First-principles data

Formula; Symmetry; Case; lab value; Method; Computed bandgap energy [eV]
W2Co3Ag3; Amm2; 2.5 GPa; -; MS1; 0.0
Si2H6Cl5SeTa; Cmc21; -; -; r2SCAN+D3(BJ); 2.8
NbPd6Cu; Cmmm; Cmmm-ordered; -; PBEsol; 0.0
V3NbW2Ag2; Pmm2; at 3 GPa; -; PBEsol; 0.0
Ta6AlGaP; P-6; keeping the Zr6AlGaP lattice; -; PBEsol; 0.0
open-framework Si (Si24); Cmcm; -0.8% uniaxial strain along [001]; unstrained Si (Cmcm): band gap 1.29 eV (powder, optical absorption edge); r2SCAN; 0.7
TaMo2Se2Te4; P3m1; -; -; HSE12s; 0.0
BaIrPtS6; P312; -; -; LAK; 0.0
Zr2S3Se; Fmm2; -; -; GFN1-xTB (tight binding); 0.0
BiSe2; P-1; 3 GPa; -; GAM; 0.3
Ni; R-3m; -; Ni (phase not stated): band gap 0 eV (a metal, no gap); HSE12s; 0.0
CrPt; P4/mmm; [001] axis strained by -3%, remaining dimensions unchanged; -; r2SCAN; 0.0
C6H8N2O2; P21/c; (010) plane strained biaxially by -2%; -; r2SCAN+D3(BJ); 2.3
MgCdSe2; R-3m; -; -; PBEsol; 0.5
Cs2LiNF6; Fm-3m; -; -; QSGW; 6.2
Ti2SnS3Se3; P3m1; -0.5% uniaxial strain along [1-100]; -; BEEF-vdW; 0.0
Au2Ni2SnBi; Cmcm; -; -; r2SCAN; 0.0
Pb6SiGeO2; P4/mmm; -; -; HISS; 0.0
Ca2Au5Al2; P4/mmm; -0.5% biaxial strain in the (100) plane; -; BLYP; 0.0
Mg2CdZnO4; Pm; +1.6% uniaxial strain along [100]; -; GW (G₀W₀@PBE); 2.8
ScTe; P63/mmc; +0.75% biaxial strain in the (10-10) plane; -; HISS; 0.0
Nb2Ta3Mo4; P-3m1; keeping the Nb2W3Mo4 lattice; -; PBEsol; 0.0
Ba2ZnBi2; Ibam; -; -; HSE06; 0.6
HfTi3O8; P422; keeping the HfZr3O8 lattice; -; r2SCAN; 2.1